First-principles data

Ti$_2$TaNi$_2$Al$_{11}$ [P4mm] (under biaxial strain of +2% in the (100) plane) was studied in DFT (PBE), where its lattice constant c equals 16.18 Å, its theoretical density equals 4.637 g/cm3, its mean nearest-neighbour distance equals 2.710 Å, its shortest center-to-vertex distance in the Ni coordination polyhedron equals 2.557 Å, its longest Ni bond length in the first coordination shell equals 2.967 Å and its out-of-plane strain ε$_⊥$ for the (100) orientation equals -1.453 %.

Within rigid-ion Morse (force field), Zr$_6$TiGeO$_{16}$ [C2] is found to have a bulk modulus B$_0$ of 225 GPa.

Within r2SCAN meta-GGA, Cu$_2$ZrP$_2$ [P-3m1] (+2.4% axial strain along [0001] at fixed cross-section) is found to have a density of states N(E) averaged over approximately E$_F$ ± 0.2 eV of 0.130 states/eV per atom.

Within PBE+U, Eu2Sr3Sn2As6 [Pbam] is found to have a magnetic moment per atom of 1.07 μB per atom.

AlVC$_2$ [P3m1] was studied in DFT (PBEsol) (remark: doubtful: the average over energy may be far from the value at the Fermi level itself, and can even change the other way), where its density of states N(E) averaged over approximately E$_F$ ± 0.4 eV equals 0.358 states/eV per atom and its near-E$_F$ spin polarization equals 10.09 %.

L10 NiFe (-0.75% [001] uniaxial strain) was studied in PET-OMat-S (machine-learned potential), where its volume equals 11.2 Å3/atom. Measurements on unstrained NiFe (P4/mmm) find a volume of 11.49 Å³/atom (diffraction).

HfGeO$_4$ [Pmn2$_1$] was studied in MACE-MPA-0 (machine-learned potential) (remark: without LO-TO splitting), where its highest Γ-point phonon frequency equals 875 1/cm.

Gd$_2$O$_3$ [P6/mmm] was studied in DFT (PBE), where its magnetic moment per atom equals 2.80 μB per atom.

cubic InN (at 4.5 GPa) was studied in DFT (PBE), where its lattice parameter a equals 4.984 Å, its theoretical density equals 6.913 g/cm3, its mean nearest-neighbour distance equals 2.158 Å and its mean In-site bond distance (CN = 4) equals 2.158 Å. In experiments on InN (cubic, F-43m) at ambient pressure, the density is 6.97 g/cm³ (X-ray). In experiments on InN (zincblende, F-43m) at ambient pressure, a = 4.97 Å.

NbWO$_4$ [Pmn2$_1$] (under biaxial strain of +3.6% in the (001) plane) was studied in DFT (PBE), where its density of states N(E) averaged over approximately E$_F$ ± 0.4 eV equals 0.483 states/eV per atom, its strain-induced change in total energy equals 26.41 meV atom⁻¹ and its direction-averaged in-plane stress σ$_{ip}$ (positive for tension) equals 9.958 GPa.

Cu2O [Pn-3m] (+1.2% biaxial strain in the (111) plane) was studied in PET-OMAD-S (machine-learned potential), where its strain-induced change in total energy equals 0.403 meV atom⁻¹ and its direction-averaged in-plane stress σ$_{ip}$ (positive for tension) equals 0.305 GPa.

Within DFT (PBE), WGeSi [Cm] (+2.4% [100] uniaxial strain) is found to have a density of states N(E) averaged over approximately E$_F$ ± 0.2 eV of 0.176 states/eV per atom.

Within r²SCAN+D3(BJ), ordered AlTe$_{0.5}$Se$_{0.25}$S$_{0.25}$ [P3m1] is found to have a computed E$_{gap}$ of 1.15 eV.

InGaTe3 [Cc] (on the lattice of InSbTe3) was studied in DFT (PBE), where its mean nearest-neighbour distance equals 2.688 Å and its mean Ga-site bond distance (CN = 5) equals 2.914 Å.

Within DFT (PBEsol), a 2D sheet of MoSe$_2$ (uniaxial strain of +2% in the sheet plane, transverse to the shortest primitive vector, no Poisson relaxation) is found to have an ionization potential of 5.41 eV.

Sr4V3O10 [I4/mmm] (-0.5% biaxial strain in the (001) plane) was studied in DFT (PBE), where its out-of-plane strain ε$_⊥$ for the (001) orientation equals 0.444 %.

RuRhCo2Al4 [Pmm2] was studied in DFT (PBEsol), where its lattice parameter a equals 2.927 Å, its b-axis lattice constant equals 4.096 Å, its lattice constant c equals 16.36 Å, its theoretical density equals 7.277 g/cm3, its mean nearest-neighbour distance equals 2.477 Å and its shortest center-to-vertex distance in the Rh coordination polyhedron equals 2.510 Å.

WSeTe [P-6m2] was studied in DFT-LDA (remark: doubtful: it includes the strain energy of another functional's geometry), where its E$_f$ equals -0.31 eV per atom.

Within DFT (PBE), Al$_2$O$_3$ [R3m] is found to have a computed E$_{gap}$ of 4.12 eV. When Al2O3 (phase not stated) is measured, the band gap is 8.8 eV.

Within DFT-LDA, As$_2$S$_2$Te [I4$_1$md] (remark: doubtful: it includes the strain energy of another functional's geometry) is found to have an E$_f$ of 0.01 eV per atom.

Fe$_3$NiC$_4$ [Cm] was studied in DFT (PBE), where its magnetic moment per atom equals 0.71 μB per atom.

Within r2SCAN meta-GGA, AgInAsCl [P3m1] (under biaxial strain of -1% in the (0001) plane) is found to have a strain-induced change in total energy of 1.472 meV atom⁻¹ and a direction-averaged in-plane stress σ$_{ip}$ (positive for tension) of -0.843 GPa.

ScInGa2O6 [R3] was studied in DFT (PBEsol), where its electron effective mass equals 0.29 m_0.

TaVCN [Pmm2] was studied in MACE-MPA-0 (machine-learned potential), where its E$_f$ equals -0.60 eV per atom.